Simulation summary

Calculations on Hg3Se2Br2 [C2/m] with AM05 yield a volume of 31 Å3/atom. Experimentally, it has a volume of 28.79 Å³/atom (diffraction). With PBE0, we obtain for rock-salt SmS [Fm-3m, no. 225] (4f electrons not frozen in the core) a polycrystalline shear modulus G of 35.8 GPa, a tensile modulus (isotropic) of 86.7 GPa, a ν<sub>iso</sub> of 0.211, a C<sub>11</sub> of 122 GPa, a C<sub>12</sub> of 13.9 GPa and a C<sub>13</sub> of 13.9 GPa. In the lab, SmS (Fm-3m) shows a shear modulus of 36.5 GPa (NaCl type, polycrystal), a Young's modulus of 88.18 GPa (NaCl type, polycrystal), a Poisson's ratio of 0.208 (NaCl type, polycrystal), a C11 of 120 GPa (cubic) and a C12 of 11.2 GPa. Calculations on HgF [I4/mmm, no. 139] with SCAN yield a formation enthalpy of -1.3 eV atom⁻¹. Experiment gives it a formation enthalpy of -485.34 kJ/mol for Hg2F2 (298 K). Calculations on CdTe with r²SCAN yield an optical dielectric constant of 7.53. As measured, it has an electronic permittivity of 7.1. Calculations on inverse spinel NiFe<sub>2</sub>O<sub>4</sub> [Imma, no. 74] with revPBE+D3 (remark: D3 may have made this false) yield a B<sub>0</sub> of 182 GPa. As measured, NiFe2O4 (spinel, Fd-3m) has a bulk modulus of 182 GPa. Calculations on Ti4Ni2O [Fd-3m] with HSEsol yield a C<sub>33</sub> of 343 GPa, a C<sub>44</sub> of 119 GPa and a C<sub>66</sub> of 119 GPa. With HSE, we obtain for orthorhombic VIr a formation enthalpy of -0.8 eV atom⁻¹. With r²SCAN, we obtain for alpha-Sb<sub>2</sub>Te<sub>3</sub> a low-frequency dielectric constant of 145. When Sb2Te3 (R-3m) is measured, the static permittivity is 168 (trigonal, in the basal plane).